DFT results

According to DFT-PBEsol, rock-salt TlBr in Fm-3m (on the lattice of TlI) has an orientationally averaged electronic relative permittivity εr,∞ of 4.525, a n∞ (orientational average) of 2.127 and a double refraction (ne − no) of 0.000. When unstrained TlBr (CsCl type, Pm-3m) is measured, the electronic permittivity is 5.41. When unstrained TlBr (Pm-3m) is measured, the refractive index is 2.35 (at 750 nm).
According to DFT-PBEsol, Y3ScIn2N6 (yttrium scandium indium nitride) in Pmmm ((001) plane strained biaxially by +1%) has an E_strained − E_unstrained of 2.913 meV/atom and an average in-plane stress (tensile positive) of 3.664 GPa.
At the SevenNet-l3i5 (machine-learned potential) level, KFeCr2O8 (potassium iron chromium oxide) in C2/m ((001) plane strained biaxially by -2%) shows an E_strained − E_unstrained of 2.927 meV/atom and an average in-plane stress (tensile positive) of -1.379 GPa.
According to DFT-r2SCAN, InMn7O12 in C2/m has a largest local spin magnetic moment μ_spin of 3.960 μ_B.
According to GLLB-SC, theta-Al2O3 has a directional harmonic mean hole mass ⟨1/mh*⟩⁻¹ of 5.706 m₀.
According to PET-OMAD-S (machine-learned potential), ordered In0.25Ga0.75P in R3m ((11-20) plane strained biaxially by +0.8%) has an average volume per atom of 21.6 A^3/atom.
At the DFT (LDA) level, ordered PbSe0.125Te0.875 in C2/m (+1.6% uniaxial deformation along [010]) shows a directional harmonic mean hole mass ⟨1/mh*⟩⁻¹ of 0.076 m₀, an E_strained − E_unstrained of 1.417 meV/atom and a uniaxial tensile stress (negative in compression) of 0.904 GPa.
According to rev-vdW-DF2, Pb2Mo3C3Sn2 in P3m1 has an E_form of 0.46 eV per atom.
At the DFT-PBEsol level, β-Ge3N4 in P63/m (+1% biaxial strain in the (0001) plane) (remark: doubtful) shows a directional harmonic mean hole mass ⟨1/mh*⟩⁻¹ of 3.784 m₀.
According to DFT-PBE, PtNiGeSi in Pm (at 5 GPa) has a cell length a of 5.420 Å, a unit-cell parameter b of 3.521 Å, a cell length c of 5.921 Å, a ρ of 10.42 g cm⁻³, a nearest-neighbor distance averaged over all atoms of 2.364 Å and a minimum first-shell distance around Ge of 2.326 Å.
At the DFT (LDA) level, GeSc2TiO6 in R3 ((0001) biaxial strain, ε∥ = +2%, ε⊥ = 0) shows a nearest-neighbor distance averaged over all atoms of 2.006 Å, a minimum first-shell distance around O of 1.890 Å and a longest O–X distance (X = first-shell neighbor) of 2.183 Å.
At the rev-vdW-DF2 level, ordered MoSe0.5Te1.5 in P-6m2 ((0001) biaxial strain, ε∥ = +1%, ε⊥ = 0) shows a nearest-neighbor distance averaged over all atoms of 2.679 Å, a minimum first-shell distance around Mo of 2.579 Å and a longest Mo–X distance (X = first-shell neighbor) of 2.735 Å.
According to DFT-PBEsol, TiNbGe2Si2 in C2 has an average volume per atom of 14.9 A^3/atom.
At the HSE06@PBE level, a sheet of ZrMo2O8 shows an electron affinity (EA) of 4.89 eV.
According to optB88-vdW, La2O2Se in P-3m1 (-1% uniaxial deformation along [0001]) has a directional harmonic mean hole mass ⟨1/mh*⟩⁻¹ of 0.933 m₀.
According to PET-OMAD-S (machine-learned potential), TiWO5 (titanium tungsten oxide) in Pmc2_1 ((001) plane strained biaxially by +2%) has an E_strained − E_unstrained of 1.036 meV/atom and an average in-plane stress (tensile positive) of 0.764 GPa.